Simulation summary

NiZn3 (I4/mmm, #139) was studied in r2SCAN, where its volume per atom equals 12.6 Å^3/atom.

The (122) surface of TiV5 (P-1) was studied in PBEsol, where its specific surface energy equals 2.56 J/m2.

Within r2SCAN, FeMg3O6 (P1, #1) is found to have a shear modulus G of 52 GPa and a modulus of elasticity in tension of 139 GPa.

Within r2SCAN, rock-salt lithium bromide (Fm-3m, #225) is found to have a bulk modulus B_0 of 28 GPa. In experiments on it, the bulk modulus is 26.3 GPa (4.2 K).

the (111) Cd3Ni surface (P42/mnm, #136) (spin-paired calculation) was studied in r2SCAN, where its specific surface energy equals 0.93 J/m2.

BaSCl (Immm) was studied in r2SCAN+rVV10, where its mass per unit volume equals 3.55 g cm⁻³, its energy relative to the most stable decomposition products equals 37 meV/atom and its cohesive energy (E_coh) equals 4.51 eV/atom.

CoNi5S8 (R-3m, #166) was studied in r2SCAN, where its shear modulus G equals 59 GPa and its modulus of elasticity in tension equals 155 GPa.

Within r2SCAN, B2Pt5 (C2/c, #15) is found to have a mass per unit volume of 17.63 g cm⁻³, an energy relative to the most stable decomposition products of 38 meV/atom, a cohesive energy (E_coh) of 6.05 eV/atom and a density of states at the Fermi level of 0.37 per eV per atom.

Within r2SCAN+rVV10, the (20-21) face of CsMgI3 (cesium magnesium triiodide) (P63/mmc, #194) is found to have a specific surface energy of 0.21 J/m2.

Within r2SCAN, RuTa2W (Fm-3m, #225) is found to have a net spin moment of 0.00 μB per atom.

Within r2SCAN+rVV10, the (110) ordered Hf0.5Zr0.5O2 surface (P-1, #2) is found to have a specific surface energy of 1.76 J/m2.

Within HSE06, karrooite (MgTi2O5) (Cmcm) is found to have a calculated minimum direct energy gap of 4.58 eV, a mass per unit volume of 3.68 g cm⁻³ and an energy relative to the most stable decomposition products of -9 meV/atom. When it is measured, the band gap is 3.4 eV (pseudobrookite) and the density is 3.66 g/cm³.